Simulation summary

With GW (G0W0@PBE), we obtain for Ga1 N3 Sc1 Y1 (space group P3m1) ((0001) in-plane biaxial strain of -1.2%) a calculated minimum direct energy gap of 2.479 eV.

Calculations on a freestanding sheet of Al2 S1 Se1 with DFT-r2SCAN yield an ionization potential of 6.2 eV.

Experiment gives unstrained Nb3Ir (A15, Pm-3n) a band gap of 0 eV (a metal, no gap). With DFT-PBEsol, we obtain for A15 Nb<sub>3</sub>Ir ((001) in-plane biaxial strain of +1.2%) a calculated band gap of 0.0 eV.

Measurements on MoSSe (P3m1) find a band gap of 1.96 eV (film, 1 layer, 13 K, scanning tunnelling spectroscopy). Calculations on 3R-MoSSe with DFT-r2SCAN yield a calculated band gap of 0.9 eV.

With DFT-PBEsol, we obtain for Ag2 Ba1 Se4 Ti1 (space group I222) an a-axis lattice constant of 6.614 Å, a lattice parameter b of 7.488 Å, a c of 8.386 Å, a mass density of 5.731 g/cc, an average nearest-neighbor distance ⟨d<sub>NN</sub>⟩ of 2.554 Å and a minimum distance from Se to its nearest neighbors of 2.400 Å.

With DFT-PBE, we obtain for Ni2 Pd1 Ru1 Si8 (space group P4/mmm) a ΔE<sub>f</sub> of -0.3 eV/atom.

With DFT (LDA), we obtain for O3 Si1 Zn1 (space group R32) (uniaxial [0001] strain of +3.6%) an electron effective mass of 0.33 m₀.

Calculations on Hf1 Mo2 N6 Ti2 Zr1 (space group Pm) ((001) in-plane biaxial strain of +1%) with DFT-r2SCAN yield an a-axis lattice constant of 5.472 Å, a lattice parameter b of 3.099 Å, a c of 7.581 Å, a mass density of 8.288 g/cc, an average nearest-neighbor distance ⟨d<sub>NN</sub>⟩ of 2.118 Å and a minimum distance from Zr to its nearest neighbors of 2.178 Å.